Computed values

## Gd3NiSi2 (Pnma)
r2SCAN results
largest atomic magnetic moment: 7.16 Bohr magnetons
magnetization: 1.93 T
magnitude of the spin polarization at the Fermi level: 49 %
ferromagnetic stabilization energy relative to the lowest competing magnetic order: 25 meV per magnetic atom
expt.: net moment = 3.6 μB/atom (by magnetisation measurements, on an annealed sample)

## MgHgTe2 (I-42d)
derived from HSE06, and from the study of doping limits (r2SCAN+rVV10, against HSE06's band edges) results
width of the Fermi-level window between the doping limits: 1.31 eV

## Ca₂NbO₄Cl (Pbcm), F at the O position
the study of a defect in HSE06 (on r2SCAN's structures) results
E_A − E_VBM of the defect (HSE06): 4.59 eV
min(E_T − E_V, E_C − E_T) for the deepest defect level in HSE06: 1.34 eV
dopant donor ionisation energy from the conduction-band edge calculated with HSE06: 1.34 eV

## V₆CoIr (2 1 1) (Pm3̄)
r2SCAN results
surface energy per unit area: 3.10 J/m²